DFT results

HSE06 gives Li3Y3Te2O12 (space group Ia-3d) a calculated energy band gap of 5.44 eV.
r²SCAN+rVV10 predicts that Nb2 S5 Se1(001) (space group P-1, no. 2) (against: TiO2) has a depth of the valence band maximum below the vacuum level in semilocal DFT of 5.02 eV and an electron affinity (semilocal DFT) of 4.56 eV.
PBEsol predicts that perovskite LaRhO3 has a volume of 12.3 Å³ per atom. As measured, it has a volume of 12.43 Å³/atom (294 K, diffraction).
r2SCAN gives L12 VRh3(211) a surface formation energy of 2.77 J/m^2.